Task: estimate the r2SCAN+D4 result for BI3 (P63/m, no. 176) (at 8 GPa).
Answer: atomic volume 27.4 Å³/atom
In the lab, BI3 (P63/m) at ambient pressure shows a volume of 38.48 Å³/atom (diffraction).

Task: estimate the optPBE-vdW result for Sc2Se3 (R-3m, no. 166) (remark: without LO-TO splitting).
Answer: top zone-centre optical mode 283 1/cm

Q: What does MS0 give for Zr4C3P (Pm-3m, no. 221)?
A: The heat of formation is -0.82 eV atom⁻¹.

Task: estimate the PET-MAD-S 1.6 (machine-learned potential) result for Sn2Ge2RuP4 (P1).
Answer: heat of formation -0.21 eV atom⁻¹

Task: estimate the r2SCAN+SOC result for ordered BaSn0.5Ge0.5 (Amm2, no. 38) (+2.25% equibiaxial strain in (001), other strain components zero).
Answer: DOS within ~0.2 eV of E_F 0.287 states/eV per atom and ⟨v_F⟩ 3.349 10⁵ m/s

Q: What does vdW-DF3-opt1 give for Na2CdGeS4 (I-42m, no. 121)?
A: The atomic volume is 20.7 Å³/atom.

Task: estimate the DFT (PBEsol) result for CrCo4 (I4/m) (remark: doubtful).
Answer: net magnetization 0.69 μB per atom

Task: estimate the r2SCAN meta-GGA result for delafossite AgInO2 (-1% strain applied along the [11-20] axis).
Answer: atomic volume 14.7 Å³/atom
Measurements on unstrained AgInO2 (R-3m) find a volume of 14.63 Å³/atom (diffraction).

Q: What does PET-OMat-S (machine-learned potential) give for MgIr2Ga (P4/mmm, no. 123)?
A: The stiffness matrix element C44 is 105.3 GPa, the Poisson's ratio from the Hill-averaged bulk and shear moduli is 0.279, the speed of sound (longitudinal, polycrystalline) is 4.810 km/s, the v_t (polycrystal) is 2.664 km/s and the θ_D^el is 362.6 K.

Task: estimate the r2SCAN meta-GGA result for ZnGeAs2 (Pna21, no. 33) (remark: doubtful).
Answer: total (electronic + ionic) dielectric constant 13.9

Task: estimate the HSE06 hybrid DFT result for ScPtPdIn (F-43m) (-1.2% biaxial strain in the (111) plane).
Answer: atomic volume 17.2 Å³/atom

Q: What does PET-OMat-S (machine-learned potential) give for TiNi3Al2 (P4/mmm, no. 123)?
A: The atomic volume is 12.5 Å³/atom.

Task: estimate the HLE17 result for YTaN2O (Pmc21, no. 26) (remark: doubtful).
Answer: directionally averaged hole effective mass (harmonic mean) 0.753 m₀

Q: What does SCAN give for TiS2 (Pca21)?
A: The calculated band gap is 0.58 eV.
In experiments on TiS2 (1T, P-3m1), the band gap is 0.17 eV.

Task: estimate the DFT-LDA result for TiMnTe4 (P-3m1, no. 164) (sheared by +0.75% between the [11-20] and [0001] axes).
Answer: DOS within ~0.2 eV of E_F 0.605 states/eV per atom, spin polarization around the Fermi energy -9.87 %, maximum local spin moment 3.228 μB, E_strained − E_unstrained 0.071 meV atom⁻¹ and shear stress τ 0.146 GPa

Q: What does TM give for In2Al2N3Sb (Pmm2)?
A: The heat of formation is -0.34 eV atom⁻¹.

Q: What does HSE06 hybrid DFT give for Ir5Tl (Cmmm, no. 65)?
A: The calculated band gap is 0.00 eV.

Task: estimate the r2SCAN+D3(BJ)-ATM result for SrCaZnTeO6 (Cm, no. 8) (remark: doubtful).
Answer: directionally averaged hole effective mass (harmonic mean) 1.301 m₀

Task: estimate the DFT (PBEsol) result for MgNiP (P4/nmm, no. 129).
Answer: lowest optical phonon frequency at Γ (imaginary shown as negative) 138.4 1/cm, phonon resistivity ρ_ph perpendicular to c at T = 300 K 19.58 μΩ cm, 300 K lattice-scattering resistivity along c 23.65 μΩ cm, electron-phonon coupling parameter 0.328 and mean free path of electrons at 300 K 6.593 nm

Q: What does r2SCAN+rVV10 give for PbSn5Se6 (C2/m)?
A: The heat of formation is -0.48 eV atom⁻¹.

Task: estimate the HSE06+BSE result for YNbO4 (P2/c, no. 13).
Answer: lowest direct exciton binding energy 1.081 eV, excitation energy of the lowest-lying bright excitonic state 4.873 eV and n at 589 nm including e–h interaction 2.232

Q: What does WC give for HfTiP (P-62m, no. 189)?
A: The calculated band gap is 0.00 eV.

Q: What does DFT (PBEsol) give for NaIrS2 (R-3m)?
A: The electron band mass is 0.35 m₀.

Q: What does WC give for ordered Zr0.25Hf0.75N (I4/mmm, no. 139)?
A: The DOS within ~0.2 eV of E_F is 0.297 states/eV per atom.

Q: What does revPBE0 give for Ga3NP2 (I-4m2, no. 119) (-3% strain applied along the [001] axis)?
A: The calculated band gap is 2.00 eV.

Task: estimate the MVS result for PbBeSnTe3 (Imm2).
Answer: DOS within ~0.2 eV of E_F 0.107 states/eV per atom

Task: estimate the r2SCAN meta-GGA result for ZrNbGe2Sb2 (P4mm, no. 99).
Answer: room-temperature resistivity 29.9 μΩ cm

Q: What does HSE06 hybrid DFT give for LiAsF6 (C2/m)?
A: The calculated minimum direct band gap is 8.164 eV.

Task: estimate the r2SCAN meta-GGA result for ordered In0.625Al0.375As (R3m, no. 160).
Answer: lowest optical phonon frequency at Γ (imaginary shown as negative) 26.06 1/cm, mean phonon thermal conductivity κ_ph at a temperature of 300 K 16.03 W/mK, κ_L perpendicular to c at 300 K 18.82 W/mK, κ_ph ∥ c at 300 K 10.44 W/mK and average lattice thermal conductivity of the isotopically pure crystal at 300 K 16.05 W/mK

Task: estimate the HISS result for VW2MoSi8 (Cmmm, no. 65).
Answer: atomic volume 12.9 Å³/atom

Q: What does DSH give for CdAs2PbO6 (R3, no. 146) (in the CdSb2PbO6 lattice)?
A: The calculated band gap is 2.93 eV.

Task: estimate the DFT (PBEsol) result for HfTaNbC3 (P3m1, no. 156) (+2.4% equibiaxial strain in (11-20), other strain components zero).
Answer: room-temperature resistivity 25.6 μΩ cm